HfZrAg in P4/nmm, neutral zirconium monovacancy, simulation box of 24 atoms
functional: HSE03
D(E) averaged from about 0.4 eV below to about 0.4 eV above EF: 0.826 states/eV per atom

NaSr3Be3B3O9F4 in R3m
functional: r2SCAN
a-axis lattice constant: 10.51 Å
c-axis lattice parameter: 8.373 Å
lab value: a = 10.447, c = 8.309 Å (93 K, diffraction)

ZrTiPd in P4/mmm
functional: OFR2
D(E) averaged from about 0.2 eV below to about 0.2 eV above EF: 0.739 states/eV per atom

In5GaP5Sb in Pmm2, silicon substituting for phosphorus (site 3 of 5), 1/20 substitution
functional: LDA
computed occupied-unoccupied gap: 0.000 eV

In2PbF4 in I4/mmm
functional: vdW-DF3-opt1
effective mass of electrons: 0.31 mₑ

In4Se3S in Pm, sheet, 1 layer
functional: r2SCAN+D3(BJ)
remark: doubtful
valence band maximum below the vacuum level: 6.36 eV

monoclinic AlNbO4, hafnium substituting for aluminum, 1/6 substitution
functional: r2SCAN
remark: doubtful
substitution energy: 0.16 eV

MgCdZn3Te5 in Imm2, (100) surface, 8.8 Å film
functional: MS2
CBM depth below vacuum: 3.46 eV

BaSe3 in Pc, neutral selenium monovacancy (site 2 of 3), simulation box of 32 atoms
functional: HSE06
computed maximum bandgap in the neighbourhood of the Fermi energy: 1.580 eV
computed occupied-unoccupied gap: 1.580 eV
lab value: undoped BaSe3 (P-421m): band gap 1.6 eV (powder, optical absorption edge)

LiScTi2O6 in R3, neutral lithium monovacancy, 40-atom simulation cell, with respect to the elemental phases
functional: SevenNet-0 (machine-learned potential)
formation energy: 4.27 eV

Ba2IrCuO6 in I4/m, neutral barium monovacancy, simulation box of 30 atoms
functional: r2SCAN
remark: not the ground state; doubtful
D(E) averaged from about 0.4 eV below to about 0.4 eV above EF: 0.440 states/eV per atom
spin polarization near the Fermi level: 68.00 %
cell spin magnetic moment: 5.913 Bohr magnetons
largest single-site spin moment (m_max): 1.119 Bohr magnetons

CaLa2ZrO6 in R3, hafnium substituting for lanthanum (site 2 of 2), 1/6 substitution
functional: r2SCAN+SOC
cell spin magnetic moment: 0.961 Bohr magnetons
largest single-site spin moment (m_max): 0.351 Bohr magnetons
largest single-atom μ_orb (magnitude): 0.002 Bohr magnetons